Computed values

According to vdW-DF2, RbNaIrF6 in P312 has a total magnetic moment per atom of 0.11 μ_B/atom.
At the r2SCAN level, GdNbO4 in C2/c (+3% biaxial strain in the (001) plane, other dimensions held) shows a total magnetic moment per atom of 1.17 μ_B/atom.
According to HSE06, a sheet of CrAsS4 has a total magnetic moment per atom of 0.39 μ_B/atom.
At the HSE12s level, tetragonal FeAlO4 in I4_1md shows a total magnetic moment per atom of 0.00 μ_B/atom.
At the LDA level, monoclinic Ca2FeBiO6 in C2/m (remark: not the ground state) shows a total magnetic moment per atom of 0.29 μ_B/atom.
According to OFR2, hexagonal UIr3B2 in P6/mmm (uniaxial strain ε = +0.5% along [0001]) has a total magnetic moment per atom of 0.33 μ_B/atom.
According to MS-PBEl, rhombohedral KNdO2 in R-3m ((10-10) in-plane biaxial strain of +1%) has a total magnetic moment per atom of 0.75 μ_B/atom.
According to TPSS, rhombohedral CrCl3 in R-3 has a total magnetic moment per atom of 0.75 μ_B/atom. In experiments on it, the saturation moment per atom is 0.75 μB (rhombohedral low-temperature phase, in a saturating field, 2 K, magnetization).